Calculated properties

Zr3Ti3Ge2Si (P-62m) by r2SCAN meta-GGA -> density of states within about 0.4 eV of the Fermi level 0.646 states/eV per atom
SrMn₂Bi₂ (I4/mmm), 0.5 GPa by PBEsol+SOC -> net moment 0.00 μB/atom
BeSe (P42/mnm) by DFT (PBEsol) -> bulk modulus 73 GPa; vs experimental value: BeSe (zinc blende (B3), F-43m): bulk modulus = 92.2 GPa (powder, 300 K)
TiSi₃C₄ (R3m) by HSE06 hybrid DFT (remark: without LO-TO splitting) -> top optical phonon 891 cm-1
ZrO₂ (P4₂/nmc), +1% [001] uniaxial strain by PET-MAD-S 1.6+D3(BJ) (machine-learned potential) -> volume 11.3 Å³/atom; vs experimental value: unstrained ZrO2 (P42/nmc): volume = 11.13 Å³/atom (diffraction)
Ga₃AlP₃N (Amm2) by PET-OMAD-S (machine-learned potential) -> shear modulus (Hill average) 51.27 GPa, Young's modulus (Hill average) 130.2 GPa, Poisson's ratio (Hill average) 0.269, Vickers hardness (empirical estimate) 7.742 GPa, longitudinal speed of sound in a polycrystal 6.315 km/s, transverse speed of sound in a polycrystal 3.549 km/s
LiYS₂ (I4₁/amd), biaxial ε_∥ = -1.6%, (001) plane by mBEEF -> volume 20.4 Å³/atom
KAg2PS4 (I-42m) by HSE06 hybrid DFT -> computed band gap 2.39 eV; vs experimental value: optical gap = 2.92 eV (at an unstated temperature, from a Tauc plot)